Calculated properties

## GaInS2, free-standing 2D crystal, isotropic in-plane strain of -0.5%
DFT (r2SCAN) results
remark: doubtful
electron affinity (EA): 4.35 eV

## VCo2Ni in R-3m
DFT (PBE) results
atomic volume: 11.0 Å³/atom

## GeSi3C4 in P3m1, on the lattice of PbSi3C4
PET-OMat-S (machine-learned potential) results
bulk modulus B: 113 GPa

## rock-salt AgCl in No. 225
DFT (r2SCAN) results
remark: without LO-TO splitting
top zone-centre optical mode: 116 cm⁻¹
experiment: highest zone-centre phonon = 119 cm⁻¹ (25 K, far-infrared reflection)

## Co2PGe in P-6m2
PET-OMat-S (machine-learned potential) results
bulk modulus B: 167 GPa

## orthorhombic ScLaO3, under biaxial strain of -2.4% in the (001) plane
DFT (LDA) results
computed band gap: 3.90 eV
experiment: unstrained ScLaO3 (Pnma): band gap = 6.0 eV (onset of optical conductivity)

## NiIrGeSi in No. 6, under biaxial strain of -0.75% in the (001) plane
DFT (PBEsol) results
density of states within about 0.2 eV of the Fermi energy: 0.342 states/eV per atom
strain-induced change in total energy: 1.507 meV per atom
direction-averaged in-plane stress σip (positive for tension): -2.253 GPa

## Al2GaN3 in No. 21, (100) biaxial strain, ε∥ = +3%, ε⊥ = 0
PET-OMat-S (machine-learned potential) results
strain-induced change in total energy: 24.28 meV per atom
direction-averaged in-plane stress σip (positive for tension): 11.04 GPa

## cubic Hf3N4
DFT (r2SCAN) results
ΔHf: -1.90 eV/atom

## zinc-blende NbN in No. 216
DFT (r2SCAN) results
density of states within about 0.2 eV of the Fermi energy: 0.658 states/eV per atom
Fermi velocity averaged over the Fermi surface: 3.842 10⁵ m/s

## VBO3 in No. 167, fixed CrBO3 cell
DFT (LDA) results
total magnetic moment per atom: 0.40 Bohr magnetons per atom
experiment: unstrained VBO3 (R-3c): saturation moment per atom = 0.362 μB (single crystal, static magnetisation)

## TlBiSe2 in R-3m, -1% biaxial strain in the (0001) plane
revPBE results
atomic volume: 31.6 Å³/atom

## GeSi2O6 in No. 5, +3% uniaxial deformation along [100], cell otherwise fixed
PET-OMat-S (machine-learned potential) results
remark: without LO-TO splitting
top zone-centre optical mode: 1097 cm⁻¹

## NbTa2TiN4 in No. 160, at a pressure of 4 GPa
DFT (r2SCAN) results
atomic volume: 10.3 Å³/atom

## Al2B3N4P in No. 44, sheared by +2.25% between the [001] and [100] axes
PBE+D3 results
harmonic average of the effective mass of holes over crystal directions: 0.426 m_0

## Si4GeSn3 in Cm, +2% uniaxial strain along [100]
DFT (r2SCAN) results
a-axis lattice constant: 8.506 Å
b: 8.268 Å
lattice constant c: 5.871 Å
D_calc: 4.353 g/cm³
average nearest-neighbour interatomic distance: 2.497 Å
minimum first-shell coordination distance d_min of Si: 2.425 Å

## Fe3Si in No. 221
DFT (PBEsol) results
D_calc: 7.420 g/cm³
average nearest-neighbour interatomic distance: 2.492 Å
a-axis lattice constant: 3.524 Å
average Si-site bond length (12 nearest neighbors): 2.492 Å
experiment: Fe3Si (D0_3, Fm-3m): density = 7.25 g/cm³ (from lattice parameters)

## W2V4RuTiO20 in No. 6, uniaxially strained by -1.2% along [001]
DFT (PBE) results
d_max from O to its first coordination shell: 1.991 Å
average strain perpendicular to the loading direction: 0.272 %

## Cd2Cs2Sb2SeS5 in No. 8
PET-MAD-S 1.6 (machine-learned potential) results
lowest zone-center optical phonon frequency (negative if imaginary): -109.0 cm⁻¹

## Zn3HgSe4 in No. 156
DFT (PBEsol) results
computed lowest direct bandgap: 0.186 eV

## alpha-MoSi2, under biaxial strain of -0.75% in the (110) plane
MACE-MPA-0 (machine-learned potential) results
atomic volume: 13.4 Å³/atom
experiment: unstrained MoSi2 (I4/mmm): volume = 13.42 Å³/atom (diffraction)

## Al2Sc in No. 227, fixed YAl2 cell
DFT (LDA) results
bulk modulus B: 59 GPa

## fluorite-type CoSi2 in No. 225
GFN1-xTB (tight binding) results
atomic volume: 13.7 Å³/atom
experiment: volume = 12.87 Å³/atom (diffraction)

## Cu3Au5 in I4/mmm
MACE-MPA-0 (machine-learned potential) results
ΔHf: -0.01 eV/atom

## MoSeTe in R3m, +2% biaxial strain in the (0001) plane, other dimensions held
HSE06@PBE results
computed band gap: 0.92 eV

## NbZrHf2O8 in No. 25, under biaxial strain of -2% in the (001) plane
PET-OMAD-S (machine-learned potential) results
strain-induced change in total energy: 16.10 meV per atom
direction-averaged in-plane stress σip (positive for tension): -12.01 GPa

## HgGeSe2 in Pmn21, +1.2% biaxial strain in the (001) plane
DFT (PBE) results
remark: doubtful: it relaxed to a cell whose proportions differ from the given one's by over 8%
atomic volume: 26.9 Å³/atom

## Bi4CoHf10Sb in No. 97
DFT (PBE) results
largest on-site spin moment: 0.810 μB

## HfTiN2 in P4/mmm
rev-vdW-DF2 results
ΔHf: -2.01 eV/atom

## CdMg4Te5 in No. 160
MACE-MPA-0 (machine-learned potential) results
elastic stiffness c44: 10.04 GPa
Poisson's ratio (Voigt–Reuss–Hill average): 0.347
vL (polycrystal): 3.503 km s⁻¹
shear sound speed (polycrystalline): 1.697 km s⁻¹
θD from the mean sound velocity: 174.0 K

## Sr2HfPbO6 in P4/mmm
PET-OMat-S (machine-learned potential) results
remark: without LO-TO splitting
top zone-centre optical mode: 728 cm⁻¹

## ZrCaO2S in No. 123
DFT (PBEsol) results
remark: doubtful
harmonic average of the effective mass of holes over crystal directions: 1.601 m_0